* tetragonal ScZrTaO6 in P42nm, #102, +2.4% biaxial (001) strain at constant perpendicular cell length: DFT-PBEsol (remark: without LO-TO splitting) top zone-centre optical mode 768 1/cm
* monoclinic InAlCl6 in C2, #5, +1% biaxial (001) strain at constant perpendicular cell length: PET-MAD-S 1.6+D3(BJ) (machine-learned potential) wavenumber of the lowest-lying optical phonon at the Brillouin zone centre (negative if imaginary) 82.89 1/cm
* rhombohedral In3GaAs3P in R3m, #160: DFT-PBEsol (remark: without LO-TO splitting) top zone-centre optical mode 311 1/cm
* tetragonal ScZrZn in P4/nmm, #129, lattice fixed to that of ScZrAl: DFT-PBEsol electron-phonon resistivity at 300 K 61.4 μΩ·cm
* tetragonal Ir4PdAuZn6 in I4/mmm, #139: PET-MAD-S 1.6 (machine-learned potential) B0 174 GPa
* rhombohedral Pd4Mo in R-3m, #166: optB86b-vdW DOS near EF (about ±0.2 eV) 0.759 states/eV per atom
* 1T-PdSe2: SCAN volume 20.3 Å³/atom; vs observed: PdSe2 (Pbca): volume 21.20 Å³/atom (diffraction)
* monoclinic Na3TiCo2O6 in C2/m, #12: DFT-PBEsol net magnetization 0.08 μB/atom
* orthorhombic Ru3Ni in Pmm2, #25: hybrid DFT (HSE06) (remark: doubtful: it includes the strain energy of another functional's geometry) E_form 0.18 eV atom⁻¹
* PtZn2Al in P4/mmm: rVV10+SOC (remark: doubtful: it includes the strain energy of another functional's geometry) E_form -0.35 eV atom⁻¹
* monoclinic PdAlTe4 in C2/m, #12, under biaxial strain of -2.4% in the (001) plane: r2SCAN+SOC calculated bandgap 0.00 eV
* trigonal Ni9InSb2 in P-3m1, #164: DFT-PBEsol B0 191 GPa
* trigonal Nb3VW2 in P3m1, #156: PET-MAD-S 1.6 (machine-learned potential) vt (polycrystal) 1.947 km/s, ΘD (elastic) 256.0 K
* GaGe2Sb in I-42d, at 1.5 GPa: MACE-MPA-0 (machine-learned potential) wavenumber of the lowest-lying optical phonon at the Brillouin zone centre (negative if imaginary) 41.56 1/cm
* K2AlInTe4 in I-42m: DFT-PBEsol ΘD (elastic) 167.6 K
* monoclinic BaSrAg2Se3 in Cm, #8: hybrid DFT (HSE06) calculated bandgap 1.85 eV